monoclinic YCoSn₂ (P2₁/m, #11) / r²SCAN / formation energy -0.39 eV/atom
LuV2O6 (C2/m) / HSE06 / formation energy -2.84 eV/atom
rhombohedral BiTe (R3̄m, #166) / r²SCAN / formation energy -0.18 eV/atom [measured: BiTe (P-3m1): formation enthalpy = -34 kJ/mol (298 K, EMF of concentration cells)]
rhombohedral Zn₃In₂O₆ (R3m, #160) / r²SCAN / formation energy -1.65 eV/atom